Simulation summary

PBEsol run on chalcopyrite ZnGeAs2 (space group I-42d), +1.2% biaxial strain in the (110) plane finished: volume = 22.7 Å³/atom; vs experiment: unstrained ZnGeAs2 (I-42d): volume 22.40 Å³/atom (diffraction)
HISS run on ScAgGa (space group P-6m2) finished: volume = 18.6 Å³/atom
HSE03 run on V5Mo2 (space group I4/mmm), at 5 gigapascals finished: volume = 13.4 Å³/atom
r2SCAN+rVV10 run on Nb3Co4Zn (space group R-3m) finished: volume = 13.7 Å³/atom